Calculated properties

[DFT-PBEsol] W2AlSi3 in P4mm: volume = 13.8 Å³ per atom
[vdW-DF] HfPtSe8SnTi in P2/m, no. 10: volume = 26.6 Å³ per atom
[mBEEF] L12 FeNi3: volume = 10.7 Å³ per atom [observed: volume 11.14 Å³/atom (diffraction)]
[DFT-r2SCAN] zircon-type O4SiZr, +4.5% biaxial strain in the (110) plane: volume = 11.3 Å³ per atom [observed: unstrained O4SiZr (I41/amd): volume 10.90 Å³/atom (diffraction)]
[rMS-RPBEl] V3W5 in Im-3m, no. 229: volume = 14.8 Å³ per atom
[HISS] B2Ba2CaS6 in C2/m, no. 12: volume = 24.0 Å³ per atom
[DFT-PBEsol] ordered Mg0.4Hg0.2Zn0.4S in I-4m2, no. 119, at 1.5 GPa: volume = 21.2 Å³ per atom
[DFT-HSE06] CdPt2Sc in Fmmm, no. 69: volume = 17.0 Å³ per atom
[r²SCAN+rVV10] In3Na3S4Se2 in C2/m, no. 12: volume = 21.8 Å³ per atom
[rev-vdW-DF2] InNZr2 MAX phase: volume = 17.4 Å³ per atom
[SG4] Nb2TaW3 in P4/mmm, no. 123: volume = 16.5 Å³ per atom
[DFT-PBEsol] Al3PtSi2Zr3 in P-62m, no. 189: volume = 16.8 Å³ per atom
[r²SCAN+rVV10] wurtzite CSi: volume = 10.3 Å³ per atom [observed: volume 10.34 Å³/atom (diffraction)]
[LAK] ordered AlP0.2Sb0.8 in I-4, no. 82, -1.2% biaxial strain in the (001) plane: volume = 28.0 Å³ per atom
[DFT-PBEsol] GeSn5V6 in P3m1, no. 156 (remark: doubtful): volume = 23.4 Å³ per atom
[DFT (LDA)] AgCd2Zn in Pm, no. 6: volume = 17.0 Å³ per atom
[DFT (LDA)] C3GeSi4 in Pmm2, no. 25: volume = 12.1 Å³ per atom
[DFT-PBEsol] Ag3O4P in P-3m1, no. 164: volume = 13.5 Å³ per atom [observed: Ag3O4P (P-43n): volume 13.68 Å³/atom (diffraction)]
[DFT-r2SCAN] δ-AuSn in P63/mmc, no. 194, +1% uniaxial strain along [0001]: volume = 23.1 Å³ per atom [observed: unstrained AuSn (P63/mmc): volume 22.35 Å³/atom (diffraction)]
[DFT (LDA)] K4NiS8Sb2 in P-1, no. 2: volume = 25.7 Å³ per atom
[BLYP+D3] MgO in P42/mnm, no. 136, -1.5% uniaxial strain along [110]: volume = 12.8 Å³ per atom [observed: unstrained MgO (Fm-3m): volume 9.34 Å³/atom (296 K, diffraction)]
[DFT-r2SCAN] Cd6SSe4Te in P3m1, no. 156: volume = 29.3 Å³ per atom
[DFT-HSE06] Au2Ag8InSb in C2/m: volume = 18.6 Å³ per atom
[TPSS] As2MgO6 in P-31m, no. 162, -2.4% uniaxial strain along [11-20]: volume = 10.2 Å³ per atom